Calculated properties

[revTPSS] Cd3ZnSe4 (I-42m) (remark: doubtful: it includes the strain energy of another functional's geometry): energy of formation = -0.56 eV per atom
[r2SCAN meta-GGA] HfTlCsF6 (P312): mean electron mass = 1.27 electron masses
[SCAN0] MgB2C2 (Pnnm), +1.8% shear, axes [010] and [001] (remark: doubtful: the step to a band edge, which was taken from another method's bands, may not hold here): theoretical band gap = 3.14 eV
[HSE06 hybrid DFT] InNbTi (I4mm), cell parameters taken from HfNbIn: density of states within about 0.2 eV of the Fermi level = 0.900 states/eV per atom, mean Fermi velocity = 3.048 10⁵ m/s
[r2SCAN meta-GGA] LiNaH4O2BrI (Pm), under 8 GPa pressure: lattice constant a = 5.128 Å, lattice constant b = 4.031 Å, lattice constant c = 6.045 Å, density = 3.632 g/cm³, mean distance to the nearest neighbour = 1.455 Å, shortest distance from Li to its first shell of neighbours = 1.891 Å
[DFT (PBEsol)] SrGaAs (P3m1): elastic constant C33 = 54.95 GPa, elastic constant C44 = 37.17 GPa, Poisson's ratio (Hill average) = 0.276, longitudinal speed of sound in a polycrystal = 3.902 km/s, transverse speed of sound in a polycrystal = 2.169 km/s, elastic Debye temperature = 245.0 K
[PET-OMat-S (machine-learned potential)] Zn2Be3S3Se2 (R3m): bulk modulus = 72 GPa
[DFT (PBEsol)] Sc7YSr4O16 (Pm): energy of formation = -3.43 eV per atom
[GW (G0W0@HSE06)] Li2SiS3 (Cmc21), under 8 GPa pressure: theoretical band gap = 5.07 eV
[AM05] CuCoHfSi2 (I-4m2): energy of formation = -0.64 eV per atom
[r2SCAN meta-GGA] MgTi2C (R3m): resistivity at 300 K = 22.6 μΩ cm
[BEEF-vdW] NbV (Fd-3m), cell parameters taken from TaNb: density of states within about 0.2 eV of the Fermi level = 1.941 states/eV per atom, mean Fermi velocity = 3.202 10⁵ m/s, spin polarisation near the Fermi level = -20.94 %
[DFT (PBEsol)] YMgCa2 (P4mm): elastic Debye temperature = 241.6 K
[r2SCAN meta-GGA] SrSiNb2O8 (C2/m): volume = 14.3 Å³ per atom
[DFT (PBEsol)] aluminum selenide (R-3): lowest optical phonon at the zone centre (negative if imaginary) = 101.0 cm⁻¹, mean lattice thermal conductivity at 300 K = 3.875 W/(m K), lattice thermal conductivity across the c axis at 300 K = 4.294 W/(m K), lattice thermal conductivity along the c axis at 300 K = 3.038 W/(m K), mean lattice thermal conductivity at 300 K with a single isotope of each element = 3.914 W/(m K)
[TASK] nickel metasilicate (R-3), -2.25% [0001] uniaxial strain, lateral dimensions fixed: largest spin moment on one atom = 1.686 μB
[HSE06+D3] CdZnAt4 (P2/m): density = 7.499 g/cm³, mean distance to the nearest neighbour = 2.978 Å, mean distance from Cd to its 6 nearest neighbours = 3.063 Å, mean distance from Zn to its 6 nearest neighbours = 2.961 Å
[PET-OMat-S (machine-learned potential)] Mo7Ta (P4/mmm): volume = 16.1 Å³ per atom
[PET-OMat-S (machine-learned potential)] TiTa2Mo (F-43m): lowest optical phonon at the zone centre (negative if imaginary) = 112.1 cm⁻¹
[DFT (PBEsol)] ZnO (F-43m), +2.4% uniaxial strain along [001] (remark: without LO-TO splitting): top optical phonon = 394 cm⁻¹ [measured: unstrained ZnO (P63mc): highest zone-centre phonon = 551.7 cm⁻¹ (single crystal, 10 K, inelastic neutron scattering)]
[r2SCAN+SOC] Ru2WNbTa2 (Cmmm), under 20 GPa pressure: density of states within about 0.2 eV of the Fermi level = 0.567 states/eV per atom
[r2SCAN meta-GGA] BaSrAg4Ge2Si2 (Amm2): volume = 21.6 Å³ per atom
[r2SCAN meta-GGA] RuIr (I41/amd): resistivity at 300 K = 7.1 μΩ cm
[DFT (PBEsol)] Lu3GaInN5 (Imm2): energy of formation = -1.07 eV per atom
[DFT (PBEsol)] AuAg3La2Si4 (C222), under 3 GPa pressure: density of states within about 0.2 eV of the Fermi level = 0.244 states/eV per atom
[r2SCAN meta-GGA] Sc2CuAgSe4 (I-42m), [001] axis strained uniaxially by +1.5%: theoretical band gap = 1.51 eV
[HSE06+D3(BJ)] Hf2GeS4Se2 (Cm): volume = 22.0 Å³ per atom
[DFT (PBEsol)] Ga2CuAgS2Te2 (C2), cell parameters taken from AgCuIn2S2Te2: theoretical band gap = 0.00 eV
[DFT (PBEsol)] GaIn (P4/mmm), cell parameters taken from InSn: theoretical band gap = 0.00 eV
[optB88-vdW] Au4W (R-3m): density of states within about 0.2 eV of the Fermi level = 0.535 states/eV per atom
[HSE06 hybrid DFT] Zr3Ca2SrN6 (C2/m): energy of formation = -1.52 eV per atom
[PBEsol+U] kesterite ZnCu2GeTe4 (remark: doubtful: the gap is so narrow that the bands may be crossed or inverted): theoretical smallest direct gap = 0.137 eV